According to MACE-MPA-0 (machine-learned potential), InAu₂Bi (Pm) (remark: doubtful: it relaxed to a cell whose proportions differ from the given one's by over 8%) has a lowest optical phonon at the zone centre (negative if imaginary) of 27.07 cm⁻¹.
According to HSE06, strontium aluminum tantalate (I4/m) has a mean electron effective mass of 0.78 m_e.
At the PBEsol level, ordered Sc₀.₅Al₀.₅N (P3m1) (-1.5% [112̄0] uniaxial strain) shows a volume of 12.2 Å³/atom.
According to PET-OMAD-S (machine-learned potential), Sc₃InGaN₅ (R3m) has a bulk modulus of 196 GPa.
At the SevenNet-0 (machine-learned potential) level, strontium carbonate (R3m) shows a volume of 13.4 Å³/atom. Measurements on SrCO3 (Pnma) find a volume of 12.95 Å³/atom (diffraction).
According to PET-OMat-S (machine-learned potential), Y₃ZrCo₆Al₂ (R3m) has a transverse speed of sound in a polycrystal of 2.594 km/s and an elastic Debye temperature of 346.7 K.
According to evGW0@r²SCAN, NaLaHfO₄ (P4/nmm) (at the lattice parameters of NaLaTiO₄) has a theoretical band gap of 5.54 eV.
At the MACE-MPA-0 (machine-learned potential) level, ZrTiNi2Ge4 (P4mm) shows a shear modulus (Hill average) of 66.97 GPa, a Young's modulus (Hill average) of 168.9 GPa, an elastic constant C11 of 202.2 GPa, an elastic constant C12 of 89.41 GPa, an elastic constant C13 of 90.95 GPa and an elastic constant C33 of 136.1 GPa.
According to PBEsol, PtAgCu₂ (P4mm) has a density of states within about 0.2 eV of the Fermi level of 0.348 states/eV per atom, a mean Fermi velocity of 8.007 10⁵ m/s, a shear modulus (Hill average) of 49.88 GPa, a Young's modulus (Hill average) of 136.8 GPa, an elastic constant C11 of 250.1 GPa and an elastic constant C12 of 124.5 GPa.
At the vdW-DF-C09 level, GaSb (P42/mnm) shows an energy relative to the zinc blende structure of 95.39 meV/atom.
According to PBEsol, ZrRhPtPd (Pmmm) has a bulk modulus of 229 GPa.
At the r2SCAN level, YTaN₂O (Ima2) shows a mean electron effective mass of 0.52 m_e.
At the r2SCAN level, Al5N2P3 (R3m) (-2.4% uniaxial strain along [11-20]) (remark: without LO-TO splitting) shows a highest zone-center phonon frequency of 739 cm-1.
According to PET-MAD-S 1.6 (machine-learned potential), Ti₂MoZr₆N₃ (C2/m) has a lowest optical phonon at the zone centre (negative if imaginary) of 84.56 cm⁻¹.
At the HSE06@PBE level, zinc silicon nitride (R3̄m) shows a theoretical band gap of 3.64 eV.
According to SOGGA, NiAg₈ (I4/mmm) has a theoretical band gap of 0.00 eV.
At the r²SCAN+rVV10 level, HfSeTe (P3m1) (+3% (0001) biaxial strain) shows a volume of 29.3 Å³/atom.
At the PBEsol level, Sr₃CaMg₆Ga₂ (R3m) shows a longitudinal speed of sound in a polycrystal of 4.375 km/s, a transverse speed of sound in a polycrystal of 2.551 km/s and an elastic Debye temperature of 280.4 K.
According to LDA, Y₂PtCu (Amm2) (remark: doubtful: it includes the strain energy of another functional's geometry) has a formation energy of -0.76 eV/atom.
At the rVV10 level, SbP₃O₄F₄ (P1) shows a lowest optical phonon at the zone centre (negative if imaginary) of 49.96 cm⁻¹.
According to r²SCAN+SOC, WNb4 (C2/m) has a volume of 17.5 Å³/atom.
At the r²SCAN+D3(BJ) level, C₂Cl₄S₂ (P2₁/c) (at 1.5 GPa) (remark: without LO-TO splitting) shows a highest zone-center phonon frequency of 841 cm-1.
At the PBEsol level, CaFe₂SiP (I4mm) shows a formation energy of -0.76 eV/atom.
According to PBEsol, cooperite (platinous sulfide) (-1.6% (110) biaxial strain) (remark: without LO-TO splitting) has a highest zone-center phonon frequency of 486 cm-1.